DFT (r2SCAN) run on Ba2Ni3N2 in Aea2, orthorhombic, spin-unpolarized finished: calculated bandgap energy = 0.0 eV
r²SCANh run on Mg16Ti7SiO32 in C2, monoclinic finished: calculated bandgap energy = 4.9 eV
hybrid DFT (HSE06) run on NaAgTe in Pnma, orthorhombic finished: calculated bandgap energy = 1.2 eV
r²SCAN+U run on Ni2InSbO6 in R3, rhombohedral finished: calculated bandgap energy = 2.0 eV
DD-r²SCANH with spin-orbit coupling run on chalcopyrite BeSiAs2 finished: calculated bandgap energy = 1.7 eV
HSE06+D3 run on Hg3CdS4 in I-42m finished: calculated bandgap energy = 0.9 eV
an optimally tuned hybrid with spin-orbit coupling run on TlGaSe2 in I4/mcm finished: calculated bandgap energy = 0.9 eV [observed: TlGaSe2 (monoclinic, C2/c): band gap = 1.95 eV (indirect)]
hybrid DFT (HSE06) run on Au2GaAlSe4 in I-4, tetragonal finished: calculated bandgap energy = 0.7 eV
hybrid DFT (HSE06) run on Bi24IrSb7Se48 in Cm, monoclinic finished: calculated bandgap energy = 1.2 eV
hybrid DFT (HSE06) run on SrV2O5 in Pmmn, orthorhombic finished: calculated bandgap energy = 3.2 eV
HSE06+D3 run on GeS2 in P21/c, monoclinic finished: calculated bandgap energy = 3.3 eV [observed: GeS2 (phase not stated): band gap = 3.4 eV]
hybrid DFT (HSE06) run on BiMnVO5 in P-1, triclinic finished: calculated bandgap energy = 2.9 eV [observed: band gap = 1.8 eV (powder, diffuse reflectance)]
hybrid DFT (HSE06) run on Pr2TeO6 in P212121, orthorhombic (remark: 4f levels left out) finished: calculated bandgap energy = 5.0 eV [observed: band gap = 3.7 eV (powder, diffuse reflectance)]
DFT (r2SCAN) run on DyCuOSe in P4/nmm, tetragonal (remark: 4f levels left out) finished: calculated bandgap energy = 1.7 eV
r²SCAN+D4 run on La2Te5 in Cmcm, orthorhombic finished: calculated bandgap energy = 0.0 eV
hybrid DFT (HSE06) run on AgCuZnSnTe4 in I-4 finished: calculated bandgap energy = 1.0 eV
DFT (r2SCAN) run on G-phase Hf6Co16Si7 finished: calculated bandgap energy = 0.0 eV
hybrid DFT (HSE06) run on Mg4CdTe5 in I-4 finished: calculated bandgap energy = 2.9 eV
G0W0 with spin-orbit coupling run on AgZnGaTe3 in Cm finished: calculated bandgap energy = 1.0 eV
HSEsol run on ScGaO3 in C2/m, monoclinic finished: calculated bandgap energy = 5.4 eV
hybrid DFT (HSE06) run on K2Hg2NiBr8 in C2/m, monoclinic finished: calculated bandgap energy = 2.7 eV
HSEsol run on Y3SbO6 in R-3, rhombohedral finished: calculated bandgap energy = 3.0 eV
GW (G0W0 from r²SCAN) run on TlGe3SbTe5 in R3m, rhombohedral, start: r²SCAN finished: calculated bandgap energy = 0.7 eV
r²SCANh run on Mg3ZnS4 in Pmn21 finished: calculated bandgap energy = 4.4 eV